Computed values

hexagonal lead sulfide (PbS) [No. 194] was studied in DFT (LDA), where its volume equals 25.4 Å³ per atom. In experiments on PbS (Fm-3m), the volume is 25.98 Å³/atom (200 K, diffraction).